Formula, Space group, Case, Theory, Remark, Result, expt.
ordered In0.5Ga0.5P0.5Sb0.5, "P3m1, trigonal", at 1.5 GPa, DFT (PBEsol), -, average volume per atom 26.2 A^3/atom, -
NbW3S8, "P-6m2, hexagonal", -2.4% biaxial strain in the (0001) plane, PBE+D3(BJ), -, strain perpendicular to the (0001) plane 0.712 %, -
CaHfPt2, Amm2, on the lattice of BaHfPt2, vdW-DF-C09, doubtful: it relaxed to a cell whose proportions differ from the given one's by over 8%, density of states within about 0.2 eV of the Fermi energy 0.610 states/eV per atom; average electron speed at the Fermi level 4.494 10⁵ m/s, -
VTiSi2, "Cmmm, orthorhombic", -, vdW-DF-cx, doubtful, average electron speed at the Fermi level 3.275 10⁵ m/s, -
InGaAlAs3, "P3m1, trigonal", +5.4% shear strain between [0001] and [11-20], GFN1-xTB (tight binding), -, elastic strain energy 2.808 meV atom⁻¹; shear stress component 0.737 GPa, -
SrAlSnH, "P3m1, trigonal", -, HSE06@PBE, -, computed smallest direct gap 1.672 eV, -
CoSi, "Pmmn, orthorhombic", -, RPBE, -, net spin moment 0.18 μB/atom, -
ordered Na0.5Li1.5CO3, "C2/m, monoclinic", at 4 GPa, DFT (PBE), doubtful, electron effective mass m* 0.88 m_0, -
hexagonal NiSb, -, +1% biaxial strain in the (0001) plane, DFT (r2SCAN), -, density of states within about 0.2 eV of the Fermi energy 0.491 states/eV per atom; average electron speed at the Fermi level 6.231 10⁵ m/s; elastic strain energy 2.506 meV atom⁻¹; average in-plane stress (tensile positive) 2.151 GPa, -
Nb2V2CN3, "Imm2, orthorhombic", +1.5% uniaxial strain along [001], DFT (PBEsol), -, average volume per atom 9.8 A^3/atom, -
CaMn2O3, P21/m, -, DFT (r2SCAN), -, net spin moment 0.00 μB/atom, -
hexagonal diamond Si, -, -, DFT (PBEsol), -, frequency of the lowest Γ-point optical mode (negative values denote imaginary frequencies) 93.29 cm⁻¹, -
B2 ZrRu, -, -, DFT (r2SCAN), -, density of states within about 0.2 eV of the Fermi energy 0.258 states/eV per atom, -
LaScO3, C2/m, -1% biaxial strain in the (100) plane, DFT (r2SCAN), -, a-axis lattice constant 13.70 Å; b lattice parameter 3.853 Å; lattice parameter c 6.127 Å; mass per unit volume 4.773 g cm⁻³; mean distance to the closest neighbouring atom 2.104 Å; shortest Sc nearest-neighbour distance 1.990 Å, "unstrained LaScO3 (perovskite, Pnma): density 5.786 g/cm³ (from unit-cell volume)"
trigonal Te, "P3121, trigonal", +1.5% biaxial strain in the (0001) plane, PBE+D3(BJ), -, average volume per atom 32.3 A^3/atom, unstrained Te (P3121): volume 33.94 Å³/atom (diffraction)
PbSi4C5, "R3m, rhombohedral", +2.4% biaxial strain in the (0001) plane, PBE+D3, -, average volume per atom 12.3 A^3/atom, -